{"compound": "spinel Ni2GeO4", "system": "P atom occupying an O lattice site (PO), 1 in 32", "method": "DFT-PBEsol", "remark": "doubtful", "calculated widest gap in the density of states around EF [eV]": 0.208}
{"compound": "Rb3BiF6", "space_group": "R3", "method": "DFT-r2SCAN", "calculated widest gap in the density of states around EF [eV]": 5.349, "calculated ε(lowest unoccupied) − ε(highest occupied) [eV]": 5.349}
{"compound": "InAlN2", "space_group": "Cm", "system": "Zn atom occupying an Al lattice site (ZnAl) (site 2 of 3), 1 in 8", "method": "rMS-RPBEl", "calculated widest gap in the density of states around EF [eV]": 1.220, "calculated ε(lowest unoccupied) − ε(highest occupied) [eV]": 0.000, "lab value": "Al0.5In0.5N (alloy, wurtzite, P63mc): optical gap = 2.56 eV (film, sputtered on sapphire, degenerate n-type 10^20-10^21 cm-3, Burstein-Moss shifted)"}
{"compound": "In2Ga2P3As", "space_group": "R3m", "system": "neutral H interstitial, 48-atom cell", "method": "DFT-HSE06", "remark": "doubtful", "calculated widest gap in the density of states around EF [eV]": 0.448, "net spin magnetisation per cell [μB]": 0.500, "maximum local spin moment [μB]": 0.050}
{"compound": "GaAlAs2", "space_group": "P1", "system": "neutral vacancy on the Al sublattice (VAl) (site 2 of 3), 24-atom cell", "method": "vdW-DF-cx", "calculated widest gap in the density of states around EF [eV]": 0.682, "calculated ε(lowest unoccupied) − ε(highest occupied) [eV]": 0.000}
{"compound": "LaBiAl2O6", "space_group": "R3", "system": "neutral O vacancy (site 2 of 2), 40-atom cell", "method": "DFT-HSE06", "calculated widest gap in the density of states around EF [eV]": 2.334, "calculated ε(lowest unoccupied) − ε(highest occupied) [eV]": 2.334}
{"compound": "β′-MoO3", "space_group": "P21/c", "system": "Al atom occupying a Mo lattice site (AlMo) (site 2 of 2), 1 in 8", "method": "DD-RSH-CAM", "calculated widest gap in the density of states around EF [eV]": 3.815, "calculated ε(lowest unoccupied) − ε(highest occupied) [eV]": 3.815, "net spin magnetisation per cell [μB]": 3, "maximum local spin moment [μB]": 0.889, "lab value": "undoped MoO3 (orthorhombic alpha-MoO3, Pnma): band gap = 3.2 eV"}
{"compound": "ferroelectric LiTaO3", "space_group": "R3c", "system": "Ru substituting for Li, 1 in 8", "method": "DFT-HSE06", "calculated widest gap in the density of states around EF [eV]": 3.092, "calculated ε(lowest unoccupied) − ε(highest occupied) [eV]": 0.000, "lab value": "undoped LiTaO3 (R3c): band gap = 4.7 eV"}
{"compound": "InGa3P3As", "space_group": "Cm", "method": "DFT-HSE06", "calculated widest gap in the density of states around EF [eV]": 1.872, "calculated ε(lowest unoccupied) − ε(highest occupied) [eV]": 1.872}
{"compound": "Ba3HfTi2O9", "space_group": "P-3m1", "system": "neutral vacancy on the Ba sublattice (VBa) (site 2 of 2), 30-atom cell", "method": "DFT-HSE06", "remark": "doubtful: the moment doesn't fit the electron count, so bands are partly filled on this k-mesh", "calculated widest gap in the density of states around EF [eV]": 3.159, "calculated ε(lowest unoccupied) − ε(highest occupied) [eV]": 0.000, "net spin magnetisation per cell [μB]": 1, "maximum local spin moment [μB]": 0.265}
{"compound": "FrRb2TaTe4", "space_group": "I-42m", "system": "neutral Ta vacancy, 32-atom cell", "method": "DFT-PBEsol", "remark": "doubtful", "calculated widest gap in the density of states around EF [eV]": 0.370}
{"compound": "CsHgAlF6", "space_group": "P312", "method": "DD-RSH-CAM", "calculated widest gap in the density of states around EF [eV]": 9.617, "calculated ε(lowest unoccupied) − ε(highest occupied) [eV]": 9.617}